Calculated properties

A 2D sheet of Mo₃S₅Te was studied in DFT-HSE06 (remark: doubtful), where its ionization potential (IP) equals 5.6 eV. C1b NiMnSb was studied in DFT-r2SCAN, where its frequency of the lowest Γ-point optical mode (negative values denote imaginary frequencies) equals 180.7 cm^-1. Within DFT-PBE, TaSbO₅ (space group Cmcm, no. 63) is found to have a density of 6.438 g/cm3, an average nearest-neighbor distance of 1.938 angstrom, an a-axis lattice constant of 3.896 angstrom, a b-axis length of 13.14 angstrom, a unit-cell parameter c of 7.710 angstrom and an average distance from the Sb site to its 6 nearest neighbors of 2.002 angstrom. Within vdW-DF-cx, NbPI (space group P-6m2) is found to have a frequency of the lowest Γ-point optical mode (negative values denote imaginary frequencies) of 21.44 cm^-1. Li₄NH (space group I4₁/a, no. 88) (-1% biaxial strain in the (100) plane) was studied in DFT-PBEsol, where its static k value equals 11. Within PW91, Y₂ScBiO₆ (space group R3, no. 146) is found to have a theoretical minimum direct band gap of 3.238 eV. KSrCO₃F (space group P6̄m2, no. 187) (+4.5% uniaxial strain along [0001]) was studied in PBE+D3(BJ)-ATM, where its conduction-band effective mass equals 0.62 mₑ. Y2Ge2O5 (space group P-3m1) was studied in DFT-PBEsol (remark: doubtful: it includes the strain energy of another functional's geometry), where its ΔEf equals -2.2 eV atom⁻¹. La₂CuTiS₆ (space group Fm3̄m, no. 225) was studied in DFT-r2SCAN, where its average volume per atom equals 21 Å3/atom. Pb₅P (space group R32, no. 155) was studied in DFT-PBEsol, where its theoretical energy gap equals 0.0 eV. CuGaPCl (space group I2₁2₁2₁, no. 24) (+2% biaxial strain in the (100) plane) was studied in PET-OMAD-S+D3(BJ) (machine-learned potential), where its E(ε) − E(0) equals 3.112 meV atom⁻¹ and its average of the two in-plane principal stresses (tension taken as positive) equals 1.244 GPa. Mg₂CuO₃ (space group Immm, no. 71) (+1.6% uniaxial strain along [010]) was studied in DFT-PBE, where its longest Mg–X distance (X = first-shell neighbor) equals 2.156 angstrom and its average lateral strain equals -0.509 %. Within PBE+D3(BJ), Sn₂Mo₂S₇Se (space group P3m1, no. 156) (+1% uniaxial strain along [11-20]) is found to have an average volume per atom of 20 Å3/atom. Within DFT-r2SCAN, HfSnTe₂Se₂ (space group C2, no. 5) (+0.75% uniaxial strain along [100]) is found to have a longest Hf–X distance (X = first-shell neighbor) of 2.746 angstrom. GaP (-2% uniaxial strain along [110]) was studied in PET-OMat-S (machine-learned potential) (remark: without LO-TO splitting), where its highest Γ-point phonon frequency equals 353 cm^-1. When unstrained GaP (zinc blende, F-43m) is measured, the highest zone-centre phonon is 367 cm⁻¹ (Raman spectroscopy). rock-salt LiCl (space group Fm3̄m, no. 225) (-1% biaxial strain in the (110) plane) was studied in DFT-PBEsol, where its average volume per atom equals 16 Å3/atom. When unstrained LiCl (Fm-3m) is measured, the volume is 17.00 Å³/atom (diffraction). Pb₂FeBiO₆ (space group P4/mmm, no. 123) was studied in LAK, where its magnetic moment equals 0.4 Bohr magnetons per atom. Within PET-OMAD-S (machine-learned potential), HgZn₄Se₄Te (space group Imm2, no. 44) (-2.4% biaxial strain in the (001) plane) is found to have an E(ε) − E(0) of 5.719 meV atom⁻¹ and an average of the two in-plane principal stresses (tension taken as positive) of -1.588 GPa. A sheet of AsSbSe3 was studied in SevenNet-l3i5 (machine-learned potential), where its frequency of the lowest Γ-point optical mode (negative values denote imaginary frequencies) equals 38.02 cm^-1. B3 MgSe (on the lattice of AgSe) was studied in SevenNet-0 (machine-learned potential), where its G_VRH equals 18.75 GPa, its Young's modulus (Voigt–Reuss–Hill average) equals 49.91 GPa, its C11 equals 63.80 GPa, its C12 equals 41.70 GPa, its C44 equals 26.73 GPa and its Poisson's ratio from the Hill-averaged bulk and shear moduli equals 0.331. ordered Zr₀.₇₅Ti₀.₂₅S₂ (space group Amm2, no. 38) was studied in DFT-PBE, where its density equals 3.969 g/cm3, its average nearest-neighbor distance equals 2.514 angstrom, its a-axis lattice constant equals 4.314 angstrom, its b-axis length equals 8.833 angstrom, its unit-cell parameter c equals 12.69 angstrom and its average distance from the S site to its 2 nearest neighbors equals 2.523 angstrom. Within DFT-PBEsol, Ba₂CaTi₃O₉ (space group Cmm2, no. 35) is found to have a density of 5.359 g/cm3, an average nearest-neighbor distance of 2.047 angstrom, an a-axis lattice constant of 5.555 angstrom, a b-axis length of 16.60 angstrom, a unit-cell parameter c of 4.048 angstrom and an average distance from the Ca site to its 12 nearest neighbors of 2.798 angstrom. Within DFT-PBEsol, ordered W₀.₅Mo₀.₅O₃ (space group P4mm, no. 99) (-1% biaxial strain in the (001) plane) is found to have an a-axis lattice constant of 5.251 angstrom, a unit-cell parameter c of 4.004 angstrom, a density of 5.652 g/cm3, an average nearest-neighbor distance of 1.807 angstrom, a d_min(O–first shell) of 1.713 angstrom and a longest O–X distance (X = first-shell neighbor) of 1.888 angstrom. Zr₃Ag (space group Pm3̄m, no. 221) was studied in DFT-r2SCAN (remark: without LO-TO splitting), where its highest Γ-point phonon frequency equals 189 cm^-1. ordered NiGe₀.₅Si₀.₅ (space group Pmn2₁, no. 31) (-3.6% uniaxial strain along [100]) was studied in DFT-PBE, where its a-axis lattice constant equals 3.280 angstrom, its b-axis length equals 5.442 angstrom, its unit-cell parameter c equals 5.804 angstrom, its density equals 6.993 g/cm3, its average nearest-neighbor distance equals 2.328 angstrom and its d_min(Ni–first shell) equals 2.282 angstrom. HfH₂ (space group Fm3̄m, no. 225) (on the lattice of TiH2) was studied in DFT-PBE (remark: without LO-TO splitting), where its highest Γ-point phonon frequency equals 1577 cm^-1. LiNiP₂ (space group P2₁/c, no. 14) was studied in DFT-PBE, where its a-axis lattice constant equals 4.942 angstrom, its b-axis length equals 4.928 angstrom, its unit-cell parameter c equals 10.19 angstrom and its interaxial angle β in the conventional cell equals 114.6 degrees. NaCa₂LaTi₄O₁₂ (space group P4̄2m, no. 111) was studied in DFT-r2SCAN, where its conduction-band effective mass equals 0.72 mₑ. Hf3Ti2N5 (space group R-3m) (-2.4% biaxial strain in the (0001) plane) was studied in DFT-PBE, where its average DOS within approximately ±0.2 eV of the Fermi level equals 0.391 states/eV per atom, its E(ε) − E(0) equals 19.67 meV atom⁻¹ and its average of the two in-plane principal stresses (tension taken as positive) equals -12.22 GPa. Within PBE+D3(BJ), ordered W₀.₅Mo₀.₅S₂ (space group R3m, no. 160) (+1.5% uniaxial strain along [1-100], other dimensions held) is found to have an E(ε) − E(0) of 2.700 meV atom⁻¹ and a uniaxial normal stress (compression negative) of 3.494 GPa. spinel CoGa₂O₄ (-1% uniaxial strain along [110]) was studied in DFT-PBE (remark: doubtful), where its hole effective mass (harmonic mean over directions) equals 3.291 mₑ. Mn₂CoCuGe₂ (space group P6̄m2, no. 187) was studied in MACE-MPA-0 (machine-learned potential), where its G_VRH equals 54.11 GPa, its Young's modulus (Voigt–Reuss–Hill average) equals 140.9 GPa, its C11 equals 237.4 GPa, its C12 equals 116.5 GPa, its C13 equals 55.34 GPa and its C33 equals 171.8 GPa.